Computed values

4H-silicon carbide, (10$\bar{1}$0) surface, 5.3 Å film, hydrogen-capped by PBE0@PBE => ionisation energy 6.10 eV
Ba$_{2}$N (dibarium nitride) (space group R$\bar{3}$m, no. 166), (11$\bar{2}$0) surface, 8.1 Å film by r2SCAN+D3(BJ)+SOC (remark: doubtful: it includes the strain energy of another functional's geometry) => γ$_{surf}$ 0.32 J m-2
In$_{2}$Ga$_{3}$AsN$_{4}$ (space group P1, no. 1) by PBEsol => average distance from N to its 4 nearest neighbors 2.069 Å
ordered Ta$_{0.25}$Nb$_{0.75}$S$_{2}$ (space group P$\bar{3}$m1, no. 164) by r2SCAN => density of states within about 0.4 eV of the Fermi energy 0.498 states/eV per atom
AgHF$_{2}$ (silver bifluoride) (space group R$\bar{3}$m, no. 166) by PBEsol => cell volume per atom 13.8 Å3/atom
D023 ZrAl3 (space group I4/mmm), (100) surface, 8.0 Å film by PBEsol => γ$_{surf}$ 1.87 J m-2
ThFe$_{4}$Al$_{8}$ (space group C2/m, no. 12) by PBEsol (remark: doubtful: it relaxed to a cell whose proportions differ from the given one's by over 8%) => density of states within about 0.4 eV of the Fermi energy 0.578 states/eV per atom, spin polarization P close to the Fermi level -28.44 %, highest spin moment of any atom 1.384 Bohr magnetons [measured: ThFe4Al8 (I4/mmm): ordered moment 1 μB (powder, for Fe, 1.5 K, neutron diffraction)]
WSe2, sheet by HSE06@PBE => electron affinity χ 3.08 eV
hcp copper (space group P6$_{3}$/mmc, no. 194) by r2SCAN => density of states within about 0.4 eV of the Fermi energy 0.302 states/eV per atom
Mg$_{2}$TiGeO$_{6}$ (space group R3, no. 146), tantalum atom occupying a titanium lattice site (Ta$_{\mathrm{Ti}}$), 1 in 4 by r2SCAN (remark: doubtful: it includes the strain energy of another functional's geometry) => ΔE$_{sub}$ 1.92 eV
lonsdaleite silicon, (11$\bar{2}$0) surface, 5.7 Å film, hydrogen-capped by PBE => ionisation energy 5.23 eV
ZnSiO3 (space group Imm2), N substituting for O (site 3 of 4), 1 in 30 by HSE06@PBE (remark: doubtful) => theoretical widest band gap in the vicinity of the Fermi level 2.588 eV
Al6NP2As3 (space group Cm) by LDA => cell volume per atom 19.0 Å3/atom
LaAsI$_{6}$ (space group R3, no. 146) by PBE+D3(BJ) => ρ 4.945 g/cm^3, mean nearest-neighbour (NN) spacing 2.916 Å, a 7.505 Å, c lattice constant 20.14 Å, average distance from La to its 6 nearest neighbors 3.155 Å, average distance from As to its 6 nearest neighbors 2.884 Å
Rh (rhodium), (111) surface, 10.9 Å film by PBEsol => work function Φ 5.31 eV [measured: work function 5.46 eV (single crystal, (111) face, recommended value from a review of measurements)]
ordered Mg$_{0.5}$Zn$_{0.5}$Se (space group P3m1, no. 156) by MACE-MPA-0 (machine-learned potential) => bulk modulus B 51 GPa
AlBNP (space group P3m1, no. 156), (11$\bar{2}$0) surface, 7.9 Å film by r2SCAN => mean nearest-neighbour (NN) spacing 1.708 Å, slab thickness between the outermost nuclei 6.826 Å, shortest interatomic distance d$_{min}$ 1.409 Å
InF$_{3}$ (indium fluoride) (space group R$\bar{3}$c, no. 167), neutral vacancy on the fluorine sublattice (V$_{\mathrm{F}}$), 32-atom cell, In-rich by PBE => E$_{form}$ 1.30 eV
Al$_{7}$P$_{3}$As$_{4}$ (space group C2, no. 5), zinc atom occupying an aluminum lattice site (Zn$_{\mathrm{Al}}$) (site 2 of 4), 1 in 14 by LDA (remark: doubtful: it includes the strain energy of another functional's geometry) => ΔE$_{sub}$ 1.48 eV
Hf$_{2}$ZrSSe$_{5}$ (space group Cm, no. 8), freestanding sheet, 2 layers by HSE06@PBE => theoretical electronic band gap 1.42 eV
Hf$_{3}$S$_{3}$Te$_{2}$Se (space group P31m, no. 157), freestanding sheet, 2 layers by PBE+D3(BJ) => mean nearest-neighbour (NN) spacing 2.626 Å, thickness t measured between outermost atomic centres 9.466 Å, average spacing between neighboring layers 6.210 Å
Ru$_{2}$GaP (space group P2$_{1}$, no. 4), (100) surface, 4.7 Å film by PBEsol => electron affinity χ 4.70 eV
TaS$_{2}$ (tantalum disulfide) (space group R$\bar{3}$m, no. 166), freestanding sheet, 2 layers by PBE+D3(BJ) => cleavage energy 0.61 J m-2
Cd$_{2}$SnSe$_{3}$ (space group P$\bar{3}$m1, no. 164), neutral tin interstitial (Sn$_{\mathrm{i}}$), 24-atom cell, from the pure elements by r2SCAN (remark: doubtful: it includes the strain energy of another functional's geometry) => E$_{form}$ 3.05 eV
CsRbO$_{6}$Cl$_{2}$ (space group R3m, no. 160), bromine atom occupying a chlorine lattice site (Br$_{\mathrm{Cl}}$) (site 2 of 2), 1 in 6 by PBE => a 6.292 Å, c lattice constant 18.60 Å, average bond length at the dopant site (3 nearest neighbors) 1.703 Å, ΔV$_{atom}$/V$_{atom}$ 0.516 %
Al$_{4}$SnO$_{8}$ (space group C2/m, no. 12), neutral vacancy on the oxygen sublattice (V$_{\mathrm{O}}$) (next to 1 Al), 26-atom cell, from the pure elements by MACE-MPA-0 (machine-learned potential) => E$_{form}$ 5.43 eV
In3GaP3As (space group Pm) by PET-MAD-S 1.6 (machine-learned potential) => cell volume per atom 25.0 Å3/atom
AuZn (space group P6$_{3}$/mmc, no. 194) by PBEsol => cell volume per atom 18.0 Å3/atom [measured: AuZn (Pm-3m): volume 15.48 Å³/atom (diffraction)]
ordered Mg$_{0.2}$Zn$_{0.8}$Te (space group R3m, no. 160) by PBE => a 4.411 Å, c lattice constant 54.24 Å, ρ 5.034 g/cm^3, mean nearest-neighbour (NN) spacing 2.687 Å, shortest interatomic distance d$_{min}$ 2.674 Å
AlIn$_{3}$Sb$_{2}$Bi$_{2}$ (space group Fmm2, no. 42), freestanding sheet, 1 layer by PBE+D3(BJ) => theoretical electronic band gap 0.00 eV
KNaSb$_{2}$O$_{6}$ (space group R3, no. 146) by r2SCAN+D3(BJ) (remark: doubtful) => hole eff. mass (directional harmonic avg.) 4.353 m_e
TiMoS$_{2}$Se$_{2}$ (space group P3m1, no. 156), neutral vacancy on the selenium sublattice (V$_{\mathrm{Se}}$) (next to 3 Mo), 24-atom cell by r2SCAN+D3(BJ) => density of states within about 0.4 eV of the Fermi energy 0.389 states/eV per atom